Simulation summary

GFN1-xTB (tight binding) predicts that Ge3 Si1 (Imm2, #44) has a largest normal-mode wavenumber at the simulation cell's Brillouin-zone center of 323.7 cm-1 and an enthalpy of mixing ΔH_mix with respect to pure P63/mmc germanium and P63/mmc silicon of -34.85 meV per atom. EAM (force field) predicts that Ag5 Au1 Pt6 (I4/mmm, #139) has a compression modulus of 158 GPa. DFT (PBE) gives O8 Si2 Sn1 Ti1 (P3m1, #156) (remark: doubtful) a reciprocal of the direction-averaged inverse hole effective mass of 1.674 m₀. DFT (PBE) gives As2 Ga1 In1 (R3m, #160) a cell parameter a of 4.221 Å and a unit-cell parameter c of 41.46 Å. DFT (PBEsol) gives the (001) surface of RuO2 (P42/mnm) (6.2 Å film) a surface energy of 1.97 J/m2. DFT (PBEsol) predicts that F6 Na1 P1 (R-3, #148) has a theoretical maximum bandgap in the neighbourhood of the Fermi energy of 7.346 eV and a theoretical energy gap between occupied and unoccupied states of 7.346 eV. DFT (PBE) predicts that Ag3 K1 Se2(1 0 0) (C2/m, #12) (15.1 Å thick film) has a conduction band minimum below the vacuum level of 4.04 eV. DFT (PBEsol) gives the (110) surface of Fe3Al (Fm-3m) (6.0 Å film) a mean density of states in a window of roughly ±0.2 eV centred on E_F of 0.994 states/eV per atom, a spin polarisation in the vicinity of the Fermi level of -46.08 % and a maximum local spin moment of 2.371 μ_B. PBE+D3(BJ) gives a 2D slab of Nb1 Sb1 Te4 (Pmn2_1, #31) (number of layers: 1) an E_f of -0.02 eV/atom. PBE+D3(BJ) predicts that the point defect S_Mo× (site 1 of 2) in Mo1 S3 Te1 W1 (P3m1, #156) (36-atom supercell) has an average nearest-neighbor outward relaxation at the defect site of 0.076 Å and a largest displacement of a host atom of 0.224 Å. In the lab, WO3 (P21/c) shows an electron affinity of 6.4 eV. vdW-DF-cx predicts that tetragonal WO3(1 0 0) (P4/ncc, #130) (7.9 Å thick film) has a conduction band minimum below the vacuum level of 6.23 eV. rev-vdW-DF2 predicts that a 2D slab of Hf1 S1 Te1 (P3m1, #156) (4-layer) has an energy of cleavage of 0.38 J/m2. Measurements on Ga1 N1 (P63mc) find a formation enthalpy of -37.7 kcal/mol (standard heat of formation extracted from N2 equilibrium pressure curve, equilibrium N2 pressure). PBEsol+D3(BJ) gives Ga1 N1 (remark: doubtful: it includes the strain energy of another functional's geometry) an E_f of -0.59 eV/atom. DFT (LDA) gives a sheet of WMoSe4 (C2/m) (2 layers) an IP of 5.26 eV. Experimentally, GeO2 (P3221) has a refractive index of 1.735 (quartz) and a size of the birefringence of 0.04 (hexagonal). Experimentally, GeO2 (P42/mnm) has an electronic permittivity of 4.1 (in the basal plane). DFT (PBEsol) gives quartz-type GeO2 a mean electronic dielectric constant ε_∞ of 3.176, a zero-frequency electronic refractive index (directional average) of 1.782 and a birefringence Δn (n_e − n_o) of 0.033. DFT (PBE) predicts that Al6 Co1(1 0 0) (C2/m, #12) (4.3 Å thick film) has a mean density of states in a window of roughly ±0.2 eV centred on E_F of 0.671 states/eV per atom. MACE-MPA-0 (machine-learned potential) gives C1 Ge1 O4 (Cc, #9) a compression modulus of 44 GPa. PET-OMAD-S (machine-learned potential) gives Ga1 In1 P1 Sb1(11-20) (R3m, #160) (6.4 Å thick film) a surface energy of 0.41 J/m2. DFT (r2SCAN) predicts that the point defect Hg_Cd in B1 CdO (1 out of 16) has a mean density of states in a window of roughly ±0.4 eV centred on E_F of 0.156 states/eV per atom. DFT (PBE) gives Hf3 N5 Zr2 (C2/m, #12) an E_f of -1.77 eV/atom. rVV10 gives Mo1 S1 Te1 (Cm, #8) (remark: doubtful) a CBM effective mass of 0.76 m₀. vdW-DF2 gives thortveitite-type In2Ge2O7 (C2/m) (remark: doubtful: it includes the strain energy of another functional's geometry) an E_f of -1.53 eV/atom. PBE+D3(BJ) gives a 2D slab of Hf1 Te6 V1 Zr1 (Cm, #8) (2-layer) an energy of cleavage of 0.57 J/m2. In the lab, bulk Ge2SSe (alloy, Pnma) shows a band gap of 1.38 eV (polarised absorption and photoreflectance). HSE06@PBE gives a sheet of Ge2SSe (P21/m) (2 layers) a theoretical bandgap energy of 1.69 eV.